DFT results

Q: What does DFT (PBE) give for InPS4 [I-4] (+1% uniaxial strain along [100])?
A: The computed smallest direct gap is 2.445 eV.
In the lab, unstrained InPS4 (I-4) shows a band gap of 3.44 eV.

Task: estimate the GFN1-xTB (tight binding) result for a sheet of Mo2SSe3 (-0.75% biaxial strain in its plane).
Answer: mean electron mass 0.60 electron masses